{"formula": "URhAl intermetallic", "sg": "P-62m", "case": "+0.75% uniaxial strain along [0001]", "xc": "PBEsol+SOC", "magnetic moment per atom [μ_B/atom]": 0.48, "experimental value": "URhAl (P-62m): net moment = 0.35 μB/atom (at 2 K, by magnetometry, on a single crystal)"}